## NaTaN2 in R-3m
LDA results
calculated band gap: 1.2 eV

## Cd2PI in P3m1
LDA results
lowest optical phonon at the zone centre (negative if imaginary): 30.59 cm⁻¹

## moly disulfide, two-dimensional (2D) nanosheet, -0.8% uniaxial strain in its plane, at right angles to a shortest lattice vector
GGA-PBEsol results
remark: without LO-TO splitting
top optical phonon: 474 cm⁻¹

## YInGaAs3 in C2/m
PET-OMat-S (machine-learned potential) results
shear modulus (Hill average): 20.96 GPa
Young's modulus (Hill average): 56.29 GPa
Poisson's ratio (Hill average): 0.343
longitudinal speed of sound in a polycrystal: 3.833 km/s
transverse speed of sound in a polycrystal: 1.876 km/s
elastic Debye temperature: 220.1 K

## V2ZrTiN4 in Pmm2
PET-OMat-S (machine-learned potential) results
remark: without LO-TO splitting
top optical phonon: 591 cm⁻¹

## PbSnO2, two-dimensional (2D) nanosheet, +2% uniaxial strain in its plane, at right angles to a shortest lattice vector, other dimensions held
MACE-MPA-0 (machine-learned potential) results
energy relative to the unstrained cell: 1.471 meV/atom
uniaxial stress, positive in tension: 0.585 N/m

## Ni4AuCuSn2 in R-3m
PET-OMat-S (machine-learned potential) results
volume: 14 Å³ per atom

## CoRhAl2 in P4/mmm
PET-OMat-S (machine-learned potential) results
elastic constant C44: 120.4 GPa
Poisson's ratio (Hill average): 0.292
longitudinal speed of sound in a polycrystal: 6.454 km/s
transverse speed of sound in a polycrystal: 3.499 km/s
elastic Debye temperature: 498.9 K

## Ag3Cu3Bi2 in Pmm2, on the lattice of Ag3Cu3Sn2
GGA-PBE results
mean distance to the nearest neighbour: 2.714 Å
mean distance from the Bi site to its 12 nearest neighbours: 2.930 Å

## VTa2NbS8 in Pmmm, -2% biaxial strain in the (001) plane
GGA-PBEsol results
net moment: 0.0 μB per atom

## Hg2Zn5S6Se in R3m, -0.75% biaxial strain in the (0001) plane
MACE-MPA-0 (machine-learned potential) results
energy relative to the unstrained cell: 0.841 meV/atom
mean in-plane stress, positive in tension: -0.809 GPa

## ordered Mg0.5Zn0.5O in Cm
r²SCAN results
volume: 12 Å³ per atom

## Sr2HfPbO6 in Amm2, on the lattice of Sr2HfTiO6
GGA-PBEsol results
remark: doubtful
hole mass (harmonic mean over directions): 0.700 m_e

## ScBiAl2O6 in P4/mmm
MACE-MPA-0 (machine-learned potential) results
elastic constant C44: 108.4 GPa

## LaCrGe3 in P6_3/mmc, +3% biaxial strain in the (10-10) plane, other dimensions held
GGA-PBEsol results
density of states within about 0.2 eV of the Fermi level: 0.432 states/eV per atom
spin polarisation near the Fermi level: -37.26 %
largest spin moment on one atom: 1.483 μB
energy relative to the unstrained cell: 23.23 meV/atom
mean in-plane stress, positive in tension: 6.402 GPa
measured: unstrained LaCrGe3 (hexagonal perovskite, P63/mmc): ordered moment = 1.4 μB (for Cr, 5 K, neutron powder diffraction)

## copper(I) gallium oxide in I4mm, at 12 GPa
r2SCAN+D3(BJ)-ATM results
mean Fermi velocity: 5.588 10⁵ m/s